HSE06 gives CoF$_{2}$ (cobaltous fluoride) in P4$_{2}$/mnm, tetragonal a sizes of the largest moments within atomic spheres (Co) of 2.65 μB. In the lab, it shows an ordered moment of 2.57 μB (rutile, powder, for Co, neutron diffraction).
HSE06 predicts that InIrO$_{6}$Sr$_{2}$ double perovskite has a sizes of the largest moments within atomic spheres (Ir) of 0.90 μB and a sizes of the largest moments within atomic spheres (O) of 0.18 μB.
HSE06 gives Ag$_{6}$F$_{12}$Te in R$\bar{3}$, rhombohedral a sizes of the largest moments within atomic spheres (Ag) of 0.21 μB.
HSE06 predicts that BaCl$_{6}$CsNi in I$\bar{4}$m2, tetragonal has a sizes of the largest moments within atomic spheres (Ni) of 1.08 μB.
HSE06 gives NaSr2OsO6 in P-1 a sizes of the largest moments within atomic spheres (Os) of 0.43 μB.
HSE06 gives IMg$_{2}$Na$_{2}$O$_{6}$ in C2/m, monoclinic a sizes of the largest moments within atomic spheres (O) of 0.14 μB and a sizes of the largest moments within atomic spheres (I) of 0.11 μB.
HSE06 gives Ni$_{2}$O$_{7}$SrTi$_{2}$ in Fmm2, orthorhombic a sizes of the largest moments within atomic spheres (Ni) of 1.67 μB.
HSE06 predicts that Co$_{6}$F$_{11}$O in Amm2, orthorhombic has a sizes of the largest moments within atomic spheres (Co) of 2.83 μB and a sizes of the largest moments within atomic spheres (O) of 0.39 μB.
HSE06 gives Ni2(OH)3Cl in R-3m a sizes of the largest moments within atomic spheres (Ni) of 1.73 μB.
HSE06 gives CaCr2O(PO4)2 in Pnma a sizes of the largest moments within atomic spheres (Cr) of 2.51 μB.
HSE06 predicts that BrCuO$_{4}$Tc in P$\bar{1}$, triclinic has a sizes of the largest moments within atomic spheres (Cu) of 0.68 μB.
HSE06 predicts that LaO$_{12}$Ti$_{6}$ in Cm, monoclinic has a sizes of the largest moments within atomic spheres (Ti) of 0.64 μB.
HSE06 predicts that Cl$_{8}$Cu$_{2}$MoTl in P$\bar{1}$, triclinic has a sizes of the largest moments within atomic spheres (Mo) of 1.36 μB and a sizes of the largest moments within atomic spheres (Cu) of 0.34 μB.
HSE06 predicts that Bi$_{2}$MgO$_{6}$V in P2$_{1}$/c, monoclinic has a sizes of the largest moments within atomic spheres (V) of 0.79 μB.
HSE06 predicts that CaF$_{6}$Fr$_{2}$Na in Fm$\bar{3}$m, cubic has a sizes of the largest moments within atomic spheres (F) of 0.15 μB.
HSE06 gives Cl$_{6}$GeMnTl$_{2}$ in R$\bar{3}$, rhombohedral a sizes of the largest moments within atomic spheres (Mn) of 4.46 μB.
HSE06 predicts that K2Mn3(HPO3)4 in R-3m has a sizes of the largest moments within atomic spheres (Mn) of 4.32 μB.
HSE06 gives Ba$_{2}$O$_{4}$V in P2$_{1}$/c, monoclinic a sizes of the largest moments within atomic spheres (V) of 0.69 μB.
HSE06 gives BaTi4O6 in Pmm2 a sizes of the largest moments within atomic spheres (Ti) of 0.64 μB.
HSE06 predicts that NdSm3Cu2O8 in P4mm (remark: 4f moments left out) has a sizes of the largest moments within atomic spheres (Cu) of 0.66 μB.
HSE06 gives F$_{7}$KNi$_{2}$Rb$_{2}$ in I4/mmm, tetragonal a sizes of the largest moments within atomic spheres (Ni) of 1.75 μB.
HSE06 gives CaO$_{6}$W$_{2}$ in C2/m, monoclinic a sizes of the largest moments within atomic spheres (W) of 0.44 μB.
HSE06 gives MoO$_{4}$Ta in Cmmm, orthorhombic a sizes of the largest moments within atomic spheres (Mo) of 1.68 μB.
HSE06 predicts that Ba2LuWO6 in R-3m has a sizes of the largest moments within atomic spheres (W) of 0.42 μB.